When zirconium titanium oxide (ZrTiO4) [I-4m2, no. 119] (+2% (001) biaxial strain) is calculated with rigid-ion Morse (force field), the volume is 13 Å³ per atom. We ran PET-OMAD-S (machine-learned potential) on rutile GeO2 [P42/mnm] (-1.2% uniaxial strain along [001]) and found that its volume is 9 Å³ per atom. As measured, unstrained GeO2 (P42/mnm) has a volume of 9.26 Å³/atom (diffraction). When TiVSi4 [F222] (-1% biaxial strain in the (100) plane) is calculated with r²SCAN, the DOS within ~0.2 eV of E_F is 0.292 states/eV per atom, the strain energy is 3.612 meV per atom and the mean biaxial stress (tension positive) is -4.413 GPa. When InGaAl2N4 [Pm] (+4.5% shear strain between [001] and [010]) is calculated with PBE, the strain energy is 6.982 meV per atom and the shear stress is 4.088 GPa. We ran SevenNet-0 (machine-learned potential) on intermetallic MnAuCoNi5 [Pmmm, no. 47] and found that its compression modulus is 184 GPa. We ran PBE on gallium aluminum arsenide (Ga4AlAs5) [I-4m2, no. 119] (constrained to the Ga4AlP5 lattice) (remark: doubtful) and found that its average high-frequency dielectric constant is 11.31 and its zero-frequency electronic refractive index (directional average) is 3.363. When Mg [Im-3m] is calculated with PET-OMAD-S (machine-learned potential), the volume is 22 Å³ per atom. As measured, Mg (P63/mmc) has a volume of 23.24 Å³/atom (diffraction). We ran r²SCAN+D4 on magnesium zinc sulfide (Mg3ZnS4) [P4/mmm, no. 123] (at 6 GPa) and found that its calculated lowest direct bandgap is 2.396 eV. We ran mBJ on ScBi2GaO6 [R-3] and found that its electron effective mass m* is 0.57 m_e. When RbSn2PCl6 [P4/mmm, no. 123] (-2.4% (100) biaxial strain) is calculated with PBEsol, the unit cell dimension c is 10.53 Å, the calculated density is 3.246 g/cm^3, the mean nearest-neighbour distance is 2.827 Å, the minimum first-shell coordination distance d_min of P is 3.711 Å, the longest P bond length in the first coordination shell is 3.975 Å and the out-of-plane strain normal to (100) is 0.753 %. When intermetallic Fe3Co2Ni [P4/mmm, no. 123] (-3.6% (001) biaxial strain) is calculated with r²SCAN, the DOS within ~0.2 eV of E_F is 0.716 states/eV per atom, the degree of spin polarisation around E_F is -61.53 % and the largest single-site spin moment (m_max) is 3.022 Bohr magnetons. When sodium scandium niobium oxide (NaScNb2O6) [P4/mmm, no. 123] is calculated with PW91, the formation energy per atom is -2.6 eV atom⁻¹.